Simulation summary

* WHfSi2C4 in P3m1, no. 156, ordered, space group P3m1, 20% unlike pairs: LAK density of states within about 0.4 eV of the Fermi energy 0.324 states/eV per atom
* TiS2 in P4_2/mnm, no. 136: GFN1-xTB (tight binding) (remark: doubtful: it relaxed to a cell whose proportions differ from the given one's by over 8%) average volume per atom 18.2 Å3/atom [expt.: TiS2 (C2/m): volume 39.12 Å³/atom (diffraction)]
* NbTe4 in P4/mcc, no. 124, (100) in-plane biaxial strain of -1.5%: HSE06 calculated band gap E_g 0.00 eV [expt.: unstrained NbTe4 (P4/mcc): band gap 0 eV (metallic, no gap)]
* Pd6AuCu2Sn3 in Pmmm: BEEF-vdW density of states within about 0.4 eV of the Fermi energy 0.469 states/eV per atom
* CdO in Fm-3m: WC density of states within about 0.2 eV of the Fermi energy 0.246 states/eV per atom, ⟨v_F⟩ 2.324 10⁵ m/s
* Cu3Rh in P63/mmc: PBEsol formation energy from the elements 0.06 eV/atom
* ordered Ge0.5Sn0.5Te in P4/mmm, no. 123: revTPSS average volume per atom 28.6 Å3/atom
* Zn4Cd3SSe6 in Cm, no. 8, under uniaxial strain of -0.75% in the [010] direction: r2SCAN directional harmonic mean hole mass ⟨1/m_h*⟩⁻¹ 0.295 m_0, E_strain 0.342 meV/atom, uniaxial normal stress (compression negative) -0.490 GPa
* Hf2TaVS8 in P3m1: r2SCAN (remark: doubtful: it includes the strain energy of another functional's geometry) formation energy from the elements -1.42 eV/atom
* WS2 in P-6m2, at 1.5 GPa: r2SCAN+rVV10 conduction-band effective mass 0.59 m_0
* C6H5ClN2 in P-1, no. 2, P = 6 GPa: rVV10 (remark: without LO-TO splitting) highest phonon wavenumber at q = 0 (without LO–TO splitting) 3266 cm⁻¹
* Al3Ru4Mo in Cmmm, no. 65, ordered, space group Cmmm, 42% unlike pairs: PET-MAD-S 1.6 (machine-learned potential) Hill shear modulus 107.4 GPa, VRH-averaged elastic modulus E 275.0 GPa, largest normal-mode wavenumber at the simulation cell's Brillouin-zone center 368.8 cm⁻¹, relative energy vs. I4/mmm ordering 13.29 meV/atom, Poisson's ratio from the Hill-averaged bulk and shear moduli 0.280, aggregate compressional wave velocity V_P 6.315 km s⁻¹
* LiCoLa2C in P4/mmm, no. 123: r2SCAN bulk modulus B 76 GPa
* SnAlCo in Pnma, no. 62: r2SCAN mass density 6.895 g/cm^3, mean NN distance 2.491 Å, a-axis length 8.101 Å, length of lattice vector b 4.140 Å, c lattice constant 5.877 Å, mean distance between the tin site and the 10 closest atoms 2.789 Å
* FeTl2Se2 in Ibam, no. 72: PET-OMat-S (machine-learned potential) (remark: not the ground state) frequency of the lowest Γ-point optical mode (negative values denote imaginary frequencies) 24.71 cm⁻¹
* Ru2NdCP in Cmcm, no. 63: r2SCAN (remark: doubtful: it includes the strain energy of another functional's geometry) formation energy from the elements -0.76 eV/atom
* BiSn4In2Ni6Sb in P1, no. 1: r2SCAN calculated band gap E_g 0.00 eV
* Sc2Se2Te in Immm, no. 71, (001) in-plane biaxial strain of -1%: mBJ directional harmonic mean hole mass ⟨1/m_h*⟩⁻¹ 0.278 m_0
* Pd2LuSb in Fm-3m, no. 225: HSE06 calculated band gap E_g 0.00 eV
* Al4Cu3Ir in Cmmm, no. 65: r2SCAN density of states within about 0.2 eV of the Fermi energy 0.215 states/eV per atom
* ScBN2 in R3m, no. 160: r2SCAN conduction-band effective mass 1.39 m_0
* AuK2Rb3Sb2 in R-3m, no. 166: r2SCAN mass density 4.150 g/cm^3, mean NN distance 3.275 Å, a-axis length 6.075 Å, c lattice constant 29.10 Å, mean distance between the gold site and the 2 closest atoms 2.663 Å
* CsCr5Se8 in C2/m, at 0.5 GPa: HSE06 calculated band gap E_g 0.87 eV
* Mg2HfBiO6 in R3: SevenNet-0 (machine-learned potential) average volume per atom 12.4 Å3/atom
* p-chloranil (C6Cl4O2), P = 4.5 GPa: r2SCAN+D3(BJ) a-axis length 8.091 Å, length of lattice vector b 5.102 Å, c lattice constant 8.369 Å, mass density 2.461 g/cm^3, mean NN distance 1.414 Å, shortest center-to-vertex distance in the C coordination polyhedron 1.212 Å [expt.: C6Cl4O2 (P21/c): a = 8.575, b = 5.69, c = 8.7 Å (single crystal, 100 K, single-crystal X-ray diffraction, on the paper's own axes)]
* Al5In2As4Sb3 in R3m, no. 160, under uniaxial strain of +0.75% in the [0001] direction: PBEsol E_strain 0.460 meV/atom, uniaxial normal stress (compression negative) 0.736 GPa
* ordered LaP0.5As0.5 in P4/mmm, no. 123: HSE06 formation energy from the elements -1.81 eV/atom
* Ni5TiSc4 in P4/mmm, no. 123: PBEsol density of states within about 0.2 eV of the Fermi energy 0.836 states/eV per atom
* Ga5N4Sb in R3m, no. 160, (0001) in-plane biaxial strain of +1%: MS-B86bl density of states within about 0.2 eV of the Fermi energy 0.132 states/eV per atom
* TaCd2N3 in C2/m, no. 12, +2.4% [100] uniaxial strain, lateral dimensions fixed: PET-OMAD-S (machine-learned potential) E_strain 6.463 meV/atom, uniaxial normal stress (compression negative) 6.804 GPa
* IrBaK2O4 in I-4m2, no. 119, (001) in-plane biaxial strain of +1%: M06-SX max. atomic spin moment m_s 1.841 μ_B
* HfTiSSe2Te in Pm, +6.75% shear strain between [001] and [010]: HSE06+D3(BJ) (remark: doubtful: the cells may differ in a second way, such as a distortion that only some of them made, so their differences needn't come from the stated change) calculated smallest direct gap 0.858 eV